Calculated properties

1. half-Heusler HfNiSn in F-43m: r²SCAN+rVV10 net magnetic moment 0.00 μB/atom
2. Ag<sub>2</sub>In<sub>2</sub>TeSe<sub>3</sub> in C2: r²SCAN+rVV10 net magnetic moment 0.00 μB/atom
3. Ni<sub>13</sub>Ir<sub>3</sub> in Amm2: DFT-r2SCAN net magnetic moment 0.76 μB/atom
4. BaGd2Mn2O7 in P42/mnm: DFT-r2SCAN (remark: the magnetic order is undecided) net magnetic moment 0.00 μB/atom
5. Ni<sub>2</sub>V<sub>4</sub>O<sub>9</sub> in Cc: DFT-HSE06 net magnetic moment 0.13 μB/atom
6. MgZn<sub>3</sub>O<sub>4</sub> in Pmn2<sub>1</sub>: DFT-r2SCAN net magnetic moment 0.00 μB/atom
7. Sr<sub>2</sub>Ag<sub>2</sub>ZrS<sub>5</sub> in C2/m: DFT-r2SCAN net magnetic moment 0.00 μB/atom
8. FeVTe<sub>2</sub> in Pmna: r²SCAN+rVV10 (remark: the magnetic order is undecided) net magnetic moment 0.00 μB/atom
9. MgIn2Te4 in I-4: HSE06+D3 net magnetic moment 0.00 μB/atom
10. Be<sub>15</sub>InSi<sub>16</sub>As<sub>32</sub> in I-4: DFT-r2SCAN net magnetic moment 0.00 μB/atom
11. InGeTe<sub>3</sub> in P-31m: HSE06+D3 net magnetic moment 0.00 μB/atom
12. CaIn<sub>2</sub>P<sub>2</sub> in P6<sub>3</sub>/mmc: DFT-r2SCAN net magnetic moment 0.00 μB/atom
13. CrUSe<sub>4</sub> in P2/m: r²SCAN+rVV10 (remark: the magnetic order is undecided) net magnetic moment 0.00 μB/atom
14. antiperovskite Ba<sub>3</sub>SnO: r²SCAN+rVV10 net magnetic moment 0.00 μB/atom
15. Fe5B2P in I4/mcm: DFT-r2SCAN net magnetic moment 1.39 μB/atom; vs expt.: saturation moment per atom = 1.075 μB (tetragonal Cr5B3-type, single crystal, magnetisation)
16. UNiIr in Imma: DFT-r2SCAN net magnetic moment 0.62 μB/atom
17. Hf<sub>2</sub>TaMn<sub>3</sub> in P6<sub>3</sub>/mmc: DFT-r2SCAN net magnetic moment 0.00 μB/atom
18. Sr<sub>8</sub>Co<sub>8</sub>O<sub>23</sub> in I4/mmm: DFT-r2SCAN (remark: the magnetic order is undecided) net magnetic moment 0.46 μB/atom
19. La5In3Br in P63/mcm: r²SCAN+rVV10 net magnetic moment 0.00 μB/atom
20. Cr3Al in Pm-3n: DFT-r2SCAN net magnetic moment 0.00 μB/atom
21. Pb<sub>3</sub>Bi<sub>2</sub>Se<sub>6</sub> in R-3m: HSE06+D3 net magnetic moment 0.00 μB/atom
22. V3MoO6 in R3: DFT-HSE06 net magnetic moment 0.00 μB/atom
23. In<sub>2</sub>Sn<sub>2</sub>O<sub>7</sub> in Fd-3m: DFT-HSE06 net magnetic moment 0.00 μB/atom
24. YNbRu2 in P4/mmm: DFT-r2SCAN net magnetic moment 0.00 μB/atom
25. Sc<sub>2</sub>Pd<sub>3</sub>Ag<sub>3</sub> in P6<sub>3</sub>/mmc: DFT-r2SCAN net magnetic moment 0.00 μB/atom
26. PrTiN<sub>2</sub> in Pmmn: DFT-r2SCAN (remark: 4f moments left out) net magnetic moment 0.00 μB/atom
27. Na3SF in Pnma: r²SCAN+rVV10 net magnetic moment 0.00 μB/atom
28. Co<sub>3</sub>Ga in P6<sub>3</sub>/mmc: DFT-r2SCAN net magnetic moment 1.25 μB/atom
29. ScIn2Se4 in R-3m: DFT-r2SCAN net magnetic moment 0.00 μB/atom
30. ThPdSi in P6<sub>3</sub>mc: DFT-r2SCAN net magnetic moment 0.00 μB/atom
31. Fe<sub>5</sub>Ge in C2/m: DFT-r2SCAN net magnetic moment 2.12 μB/atom
32. SbSe in P-3m1: r²SCAN+rVV10 net magnetic moment 0.00 μB/atom